Simulation summary

rhombohedral silver(I) metaphosphate (AgPO₃) in R3m was studied in rev-vdW-DF2, where its V/N equals 13.7 Å3/atom. Experimentally, AgPO3 (P21/c) has a volume of 13.11 Å³/atom (diffraction).
β-tin elemental silicon in I4₁/amd (+1.5% uniaxial strain along [110]) was studied in DFT (PBE), where its V/N equals 15.3 Å3/atom. Experiment gives unstrained Si (Fd-3m) a volume of 20.02 Å³/atom (diffraction).
Within DFT (r2SCAN), monoclinic Pt₄SiGe₃ in Pm is found to have a V/N of 16.1 Å3/atom.
YSc2AlN4 in Cm was studied in PET-MAD-S 1.6 (machine-learned potential), where its V/N equals 11.4 Å3/atom.
tetragonal MoCoAl₂ intermetallic in P4/mmm was studied in MACE-MPA-0 (machine-learned potential), where its V/N equals 13.3 Å3/atom.
trigonal Zn₂SSe in P3m1 (-1% biaxial strain in the (0001) plane) was studied in MACE-MPA-0 (machine-learned potential), where its V/N equals 21.6 Å3/atom.
Within PBE+D3(BJ), epsilon-indium(II) selenide is found to have a V/N of 29.3 Å3/atom.
Within DFT (PBE), monoclinic Zr₄Co₂Cd₅ intermetallic in P2/m is found to have a V/N of 20.4 Å3/atom.
Within DFT (PBEsol), normal spinel magnesium thioindate is found to have a V/N of 22.2 Å3/atom. In experiments on MgIn2S4 (Fd-3m), the volume is 21.80 Å³/atom (diffraction).
orthorhombic niobium tungsten sulfide (NbW₃S₈) in Pmm2 was studied in PBE+D3(BJ), where its V/N equals 17.6 Å3/atom.
In3GaN4 in Cm was studied in DFT (PBEsol), where its V/N equals 14.4 Å3/atom.
Within DFT (PBEsol), alpha-lanthanum metal is found to have a V/N of 34.2 Å3/atom. Experimentally, it has a volume of 37.42 Å³/atom (diffraction).